DFT results

- GaAlH4SeSBrCl5 [P1]: r²SCAN+rVV10 atomic volume 21.6 Å³ per atom
- ordered CdSb0.5As0.5 [P2_1/c]: r²SCAN+rVV10 atomic volume 26.2 Å³ per atom
- CsK3O [Pnma]: r2SCAN atomic volume 51.0 Å³ per atom
- CdP2 [I4122]: HSE06 atomic volume 22.4 Å³ per atom [experimental value: CdP2 (Pna21): volume 23.07 Å³/atom (diffraction)]
- Ge2LuNiZn [I-4m2]: PBEsol atomic volume 15.9 Å³ per atom
- CHf3KN4Y [R3m]: r2SCAN atomic volume 13.8 Å³ per atom
- Mg2O4Sn [Pbam]: r2SCAN atomic volume 11.1 Å³ per atom
- As39B39GeSi [Pmm2]: HSE06 atomic volume 13.8 Å³ per atom
- Ge3La2Se5Te5 [Pmn2_1]: r²SCAN+rVV10 atomic volume 28.1 Å³ per atom
- BCsHgSe3 [Cmcm]: HSEsol atomic volume 34.3 Å³ per atom
- Cs2Cu2SiTe4 [Ibam]: HSE06 atomic volume 33.4 Å³ per atom
- Hf2TiN3 [I4/mmm]: r2SCAN atomic volume 11.0 Å³ per atom
- H5Mg4Pt3 [I4mm]: r2SCAN atomic volume 11.2 Å³ per atom
- HRh2 [R-3m]: r2SCAN atomic volume 10.0 Å³ per atom
- Ba4GeSn18Zn4 [I-43m]: r2SCAN atomic volume 30.5 Å³ per atom
- S4TcV [Pbcm]: r²SCAN+rVV10 atomic volume 17.3 Å³ per atom
- CuSiB6 [Pbca], no spin: HSE06 atomic volume 8.8 Å³ per atom
- Pd6Zn7 [Immm]: r2SCAN atomic volume 13.9 Å³ per atom
- Al2SnS4 [C2/c]: HSE06 atomic volume 23.1 Å³ per atom
- (C2H6)(CH4)(HCl)2(PBrF2) [P1]: r²SCAN+rVV10 atomic volume 13.3 Å³ per atom
- ordered CdSe0.75S0.25 [Pmn2_1]: HSEsol atomic volume 27.1 Å³ per atom
- type-VIII clathrate Sn: HSE06 atomic volume 38.5 Å³ per atom [experimental value: Sn (I41/amd): volume 27.06 Å³/atom (298 K, diffraction)]
- Be5Ge2N10Si3 [P-4m2]: HSE06 atomic volume 8.6 Å³ per atom
- NiO3Y [Pbcm]: r2SCAN atomic volume 12.3 Å³ per atom
- Cu3Po4Ta [Pc]: r2SCAN atomic volume 27.3 Å³ per atom
- BeTe [F-43m]: r2SCAN atomic volume 22.6 Å³ per atom
- zinc-blende AlP [F-43m]: r2SCAN atomic volume 20.5 Å³ per atom
- anatase-type O2Sn: r2SCAN atomic volume 13.6 Å³ per atom [experimental value: O2Sn (P42/mnm): volume 11.92 Å³/atom (diffraction)]
- BiIO6Se [P2_1/c]: r²SCAN+rVV10 atomic volume 15.3 Å³ per atom
- AgCaLaSb2 [Cmc2_1]: r2SCAN atomic volume 30.8 Å³ per atom
- RhPS [R3]: r²SCAN+rVV10 atomic volume 15.0 Å³ per atom
- SeSi2Zn [R3m]: r2SCAN atomic volume 21.4 Å³ per atom